Al$_2$BAs$_3$ (P3m1)
functional: PBE
density: 3.929 g/cm³
mean distance to the nearest neighbour: 2.287 Å
lattice constant a: 3.842 Å
lattice constant c: 9.572 Å
mean distance from the Al site to its 4 nearest neighbours: 2.426 Å

gold indium antimonide Au$_4$InSb (R3)
functional: PBEsol
density: 14.42 g/cm³
mean distance to the nearest neighbour: 2.818 Å
lattice constant a: 5.523 Å
lattice constant c: 13.39 Å
mean distance from the Sb site to its 16 nearest neighbours: 3.273 Å

magnesium selenide MgSe$_2$ (P6$_3$/mmc)
functional: r²SCAN
density: 4.083 g/cm³
mean distance to the nearest neighbour: 2.495 Å
lattice constant a: 4.167 Å
lattice constant c: 9.858 Å
mean distance from the Se site to its first shell of neighbours: 2.382 Å

ordered AlP$_{0.25}$As$_{0.75}$ (Amm2)
functional: PBE
density: 3.304 g/cm³
mean distance to the nearest neighbour: 2.436 Å
lattice constant a: 4.014 Å
lattice constant b: 8.027 Å
lattice constant c: 11.35 Å
mean distance from the Al site to its 4 nearest neighbours: 2.458 Å

LaMn$_2$Li$_3$ intermetallic (P6/mmm)
functional: PBEsol
remark: not the ground state
density: 3.994 g/cm³
mean distance to the nearest neighbour: 2.742 Å
lattice constant a: 5.197 Å
lattice constant c: 4.792 Å
mean distance from the Li site to its 8 nearest neighbours: 2.713 Å

CrCo$_2$ intermetallic (I4/mmm)
functional: PBEsol
density: 9.159 g/cm³
mean distance to the nearest neighbour: 2.436 Å
lattice constant a: 2.442 Å
lattice constant c: 10.33 Å
mean distance from the Co site to its 8 nearest neighbours: 2.439 Å

ordered PbS$_{0.5}$Se$_{0.5}$ (R-3m)
functional: r²SCAN
density: 7.778 g/cm³
mean distance to the nearest neighbour: 3.020 Å
lattice constant a: 4.297 Å
lattice constant c: 21.04 Å
mean distance from the Pb site to its 6 nearest neighbours: 3.039 Å

indium nitride
functional: PBE
density: 6.635 g/cm³
mean distance to the nearest neighbour: 2.186 Å
lattice constant a: 3.584 Å
lattice constant c: 5.796 Å
mean distance from the In site to its 4 nearest neighbours: 2.188 Å
experiment: density = 6810 kg/m³ (wurtzite, 300 K), a = 3.533, c = 5.693 Å (300 K)

L12 trinickel silicide
functional: PBE
density: 7.865 g/cm³
mean distance to the nearest neighbour: 2.479 Å
lattice constant a: 3.506 Å
mean distance from the Si site to its 12 nearest neighbours: 2.479 Å
experiment: density = 7.87 g/cm³, a = 3.5 Å (L1_2)

B2 ScCu (Pm-3m)
functional: PBE
density: 5.191 g/cm³
mean distance to the nearest neighbour: 2.825 Å
lattice constant a: 3.262 Å
mean distance from the Cu site to its 8 nearest neighbours: 2.825 Å
experiment: a = 3.257 Å (experimental lattice constant quoted from earlier work)

FePtPd6 (P4/mmm)
functional: PBEsol
density: 12.90 g/cm³
mean distance to the nearest neighbour: 2.692 Å
lattice constant a: 3.853 Å
lattice constant c: 7.711 Å
mean distance from the Pd site to its 12 nearest neighbours: 2.725 Å

zinc-blende aluminum phosphide
functional: PBE
density: 2.299 g/cm³
mean distance to the nearest neighbour: 2.387 Å
lattice constant a: 5.512 Å
mean distance from the Al site to its 4 nearest neighbours: 2.387 Å
experiment: density = 2.4 g/cm³ (cubic, 300 K), a = 5.451 Å (sphalerite, 298 K)